Calculated properties

At the BEEF-vdW level, Ga₂TeSe (space group R-3m, No. 166) shows a volume per atom of 24 Å3/atom.
According to r2SCAN, CaLiPb (space group I4/mmm, No. 139) has a ρ of 5.200 g/cc, an avg. NN distance rNN of 3.002 Å, a unit-cell edge length a of 4.681 Å, a unit-cell parameter c of 14.82 Å and an average of the 9 shortest interatomic distances from the Pb site of 3.146 Å.
According to r2SCAN, hexagonal TaB₂ has a volume per atom of 9 Å3/atom. Measurements on it find a volume of 8.98 Å³/atom (diffraction).
According to r2SCAN+SOC, CdCuOS (space group P4/nmm, No. 129) (+1.5% equibiaxial strain in (100), other strain components zero) has a D(E) averaged from about 0.2 eV below to about 0.2 eV above EF of 0.237 states/eV per atom, a total energy per atom referenced to zero strain of 3.052 meV per atom and a mean biaxial stress (tension positive) of 2.007 GPa.